{"formula": "CaH4P2O8", "sg": "P-1, #2", "xc": "r2SCAN", "distance between the nearest hydrogen and oxygen atoms [Å]": 0.98, "distance between the nearest phosphorus and oxygen atoms [Å]": 1.50, "distance between the nearest calcium and oxygen atoms [Å]": 2.37}
{"formula": "SrMg(SO4)2", "sg": "R-3, #148", "xc": "r2SCAN", "average Sr vibrational frequency ωav [cm^-1]": 100, "average Mg vibrational frequency ωav [cm^-1]": 306, "average S vibrational frequency ωav [cm^-1]": 697, "average O vibrational frequency ωav [cm^-1]": 520}
{"formula": "NdTa7O19", "sg": "P-6c2, #188", "xc": "r2SCAN", "average Nd vibrational frequency ωav [cm^-1]": 130, "average Ta vibrational frequency ωav [cm^-1]": 180, "average O vibrational frequency ωav [cm^-1]": 462}
{"formula": "Ba2CuZnO2Se2", "sg": "P3m1, #156", "xc": "r2SCAN", "remark": "without LO-TO splitting", "highest phonon wavenumber at q = 0 (without LO–TO splitting) [cm^-1]": 569}
{"formula": "β-SrNH", "xc": "r2SCAN", "atomic volume [Å³ per atom]": 13.9}
{"formula": "TlInS2", "sg": "R-3m, #166", "xc": "r2SCAN", "atomic volume [Å³ per atom]": 24.2, "experimental value": "volume = 23.39 Å³/atom (diffraction)"}
{"formula": "Y9In3N2", "sg": "P-3m1, #164", "xc": "r2SCAN", "atomic volume [Å³ per atom]": 24.4}
{"formula": "Sr4BiNTe", "sg": "I4mm", "xc": "r2SCAN", "Kurtz–Perry effective second-harmonic generation coefficient dKP [pm/V]": 16.7, "maximum SHG coefficient d for parallel pump and harmonic polarizations [pm/V]": 20.0, "Miller coefficient [pm/V]": 0.070}
{"formula": "chalcopyrite MgSnSb2", "xc": "r²SCAN+rVV10", "rate of change of the top mode's frequency with pressure [cm-1/GPa]": 9.7, "Grüneisen parameter of the highest-frequency mode": 1.58, "minimum of −∂ln ωi/∂ln V over modes with ωi ≥ 50 cm-1": -1.0, "modulus of volume elasticity [GPa]": 42}
{"formula": "half-Heusler ScNiBi", "sg": "F-43m", "case": "electrons", "xc": "r²SCAN + SOC", "remark": "The undoped crystal's own electrons and holes change the coefficient by 10 μV/K or more up to 10¹⁹ per cm³ at 300 K, up to 10²⁰ at 600 K and up to 10²⁰ at 900 K, and the second set's often at heavier doping and lower temperature too. Those values, of which some even have their sign reversed, hang on the gap, and on giving electrons and holes the same relaxation time. HSE06 gives these bands a gap of 0.18 eV", "Seebeck coefficient α for a doping density of 1e+18/cm³ at 600 K [μV/K]": 1, "Seebeck coefficient α for a doping density of 1e+19/cm³ at 600 K [μV/K]": -71, "Seebeck coefficient α for a doping density of 1e+20/cm³ at 600 K [μV/K]": -269, "Seebeck coefficient α for a doping density of 1e+21/cm³ at 600 K [μV/K]": -120}
{"formula": "CaRu2Ge2", "sg": "I4/mmm, #139", "xc": "r2SCAN", "average Ca vibrational frequency ωav [cm^-1]": 149, "average Ru vibrational frequency ωav [cm^-1]": 182, "average Ge vibrational frequency ωav [cm^-1]": 203}
{"formula": "HgCdSeS", "sg": "R3m, #160", "xc": "r²SCAN+rVV10", "percent change in lattice parameter a per 1% change in volume": 0.34, "relative change in cell parameter c (%) for a relative volume change of 1%": 0.33}
{"formula": "double perovskite NaCa2IO6", "case": "600 K", "xc": "r2SCAN", "κL ∥ a (within one 100 nm grain) [W/m-K]": 1.5, "grain-interior phonon thermal conductivity parallel to b at 100 nm grain size [W/m-K]": 1.5, "c-axis lattice thermal conductivity of a single 100 nm grain [W/m-K]": 1.3}
{"formula": "YAsSe", "sg": "Pnma, #62", "xc": "r²SCAN + SOC", "remark": "The undoped crystal's own electrons and holes change the coefficient by 10 μV/K or more up to 10¹⁹ per cm³ at 300 K, up to 10²⁰ at 600 K and up to 10²⁰ at 900 K, and the second set's often at heavier doping and lower temperature too. Those values, of which some even have their sign reversed, hang on the gap, and on giving electrons and holes the same relaxation time. r2SCAN usually makes a gap too narrow. HSE06 gives these bands a gap of 0.10 eV", "intrinsic electron or hole concentration at room temperature [per cm³]": 2e+18, "intrinsic electron or hole concentration at 600 K [per cm³]": 1.3e+19, "intrinsic electron or hole concentration at 900 K [per cm³]": 4e+19}
{"formula": "Ca3C3Se", "sg": "P-6m2", "case": "at 300 K", "xc": "r2SCAN", "κph [W/m-K]": 2.0, "lattice thermal conductivity without isotope scattering [W/m-K]": 2.1, "lattice thermal conductivity at a grain size of 100 nm [W/m-K]": 1.8, "phonon thermal diffusivity Dph [mm²/s]": 1.2, "constant-volume heat capacity [MJ/(m³ K)]": 1.73, "anharmonic phonon line width in % of frequency (heat-capacity-weighted average)": 5.7}
{"formula": "RbGeBr3", "sg": "Pna21, #33", "xc": "r²SCAN+rVV10", "√⟨u²⟩ per Cartesian component for Rb at 0 K [Å]": 0.063, "√⟨u²⟩ per Cartesian component for Ge at 0 K [Å]": 0.051, "√⟨u²⟩ per Cartesian component for Br at 0 K [Å]": 0.061}
{"formula": "K2Ba3Cu2Sb2S10", "sg": "C2/m", "xc": "r²SCAN+rVV10 and r²SCAN", "electron Fröhlich parameter αe": 2.44, "electron polaron stabilization energy [meV]": 54, "electron polaron mass [m_0]": 1.4, "hole Fröhlich coupling constant": 4.35, "binding energy of the hole polaron [meV]": 97, "average LO phonon energy [meV]": 21}
{"formula": "TaRhSn", "sg": "F-43m, #216", "xc": "r2SCAN", "average LO phonon energy [meV]": 31}
{"formula": "Mg3WN4", "sg": "Pmn21", "case": "electrons", "xc": "r²SCAN + SOC", "Seebeck coefficient α for a doping density of 1e+18/cm³ at 900 K [μV/K]": -842, "Seebeck coefficient α for a doping density of 1e+19/cm³ at 900 K [μV/K]": -644, "Seebeck coefficient α for a doping density of 1e+20/cm³ at 900 K [μV/K]": -445, "Seebeck coefficient α for a doping density of 1e+21/cm³ at 900 K [μV/K]": -246}
{"formula": "MgSn2O5", "sg": "Cmcm, #63", "case": "300 K", "xc": "r2SCAN", "κL ∥ a (within one 100 nm grain) [W/m-K]": 6.1, "grain-interior phonon thermal conductivity parallel to b at 100 nm grain size [W/m-K]": 5.0, "c-axis lattice thermal conductivity of a single 100 nm grain [W/m-K]": 5.5}
{"formula": "Mn3Al10", "sg": "P63/mmc, #194", "case": "300 K", "xc": "r2SCAN", "upper cut-off frequency enclosing 50% of the integrated spectral thermal conductivity κ(ω) [cm^-1]": 89, "upper cut-off frequency enclosing 90% of the integrated spectral thermal conductivity κ(ω) [cm^-1]": 204}
{"formula": "KPrO2", "sg": "R-3m, #166", "case": "mobile electrons", "xc": "r²SCAN + SOC", "peak thermoelectric power factor per relaxation time at room temperature [×10¹⁰ W/(m K² s)]": 12, "peak thermoelectric power factor per relaxation time at 600 K [×10¹⁰ W/(m K² s)]": 32, "peak thermoelectric power factor per relaxation time at 900 K [×10¹⁰ W/(m K² s)]": 58}
{"formula": "double half-Heusler Ti2Ni2InSb", "xc": "r2SCAN", "largest squared electromechanical coupling factor for thickness-shear vibration [%]": 3.0, "largest thin-film piezoelectric coefficient e31,f [C m⁻²]": 0.88, "maximum energy harvesting figure of merit [GPa]": 2.8}
{"formula": "perovskite LaInO3", "case": "O 1s XPS peak, reference: IrO2, in space group 136", "xc": "r2SCAN", "BE relative to the VBM [eV]": 527.62, "ΔBE [eV]": -2.38, "ΔBE (initial-state contribution) [eV]": -3.68, "screening contribution to the core-level shift [eV]": 1.30}
{"formula": "spinel MnSc2S4", "case": "600 K", "xc": "r2SCAN", "size of cubic forces relative to harmonic forces in per cent for classical thermal motion": 27, "four-phonon scattering as a percentage of all scattering of heat-carrying phonons": 11, "100 × κC/(κP + κC)": 9}
{"formula": "bronze-phase TiO2", "case": "600 K", "xc": "r2SCAN", "median heat-carrier MFP [nm]": 17, "median vg (heat carriers) [km/s]": 3.8, "median lifetime of the phonons responsible for heat conduction [ps]": 3.3}
{"formula": "ordered ZnSe0.5S0.5", "sg": "R3m, #160", "xc": "r2SCAN", "rate of change of the top mode's frequency with pressure [cm-1/GPa]": 6.3, "Grüneisen parameter of the highest-frequency mode": 1.48, "minimum of −∂ln ωi/∂ln V over modes with ωi ≥ 50 cm-1": -1.1, "modulus of volume elasticity [GPa]": 71}
{"formula": "orthorhombic Bi2SiO5", "sg": "Cmc21, #36", "xc": "r2SCAN", "maximum longitudinal piezoelectric coefficient e33* [C m⁻²]": 4.00, "maximum longitudinal piezoelectric strain coefficient [pC/N]": 26.6, "maximum shear piezoelectric coefficient d [pC/N]": 43.9, "magnitude of the hydrostatic piezoelectric strain constant [pC/N]": 40.4, "maximum longitudinal piezoelectric voltage coefficient [mV m/N]": 53.2, "max. thickness-mode k² [%]": 22.0}
{"formula": "NiTi2S4", "sg": "C2/m, #12", "xc": "r2SCAN", "calculated energy band gap [eV]": 0.00}
{"formula": "ordered TiGe0.25Si1.75", "sg": "I212121, #24", "xc": "r2SCAN", "maximum phonon frequency [cm^-1]": 428, "phonon band centre [cm^-1]": 267, "Debye temperature from the first moment of the phonon density of states [K]": 513, "width of the widest forbidden frequency range between phonon bands [cm^-1]": 7, "phonon zero-point energy EZP [meV/atom]": 49.7, "heat capacity per unit mass at constant volume and 298 K [J/g·K]": 0.562}
{"formula": "Sr2HfMoO6", "sg": "P21/c", "xc": "r²SCAN+U", "√⟨u²⟩ per Cartesian component for Sr at 0 K [Å]": 0.041, "√⟨u²⟩ per Cartesian component for Hf at 0 K [Å]": 0.027, "√⟨u²⟩ per Cartesian component for Mo at 0 K [Å]": 0.030, "√⟨u²⟩ per Cartesian component for O at 0 K [Å]": 0.059}
{"formula": "In3AsSe3", "sg": "Cm", "case": "at 300 K", "xc": "r²SCAN+rVV10", "50% thermal conductivity accumulation frequency at 100 nm grain size [cm^-1]": 45, "90% thermal conductivity accumulation frequency at 100 nm grain size [cm^-1]": 78}